Computed values

When BP in P6₃/mmc, #194 is calculated with LDA, the theoretical band gap is 0.60 eV. When BP (F-43m) is measured, the band gap is 2.0 eV (300 K).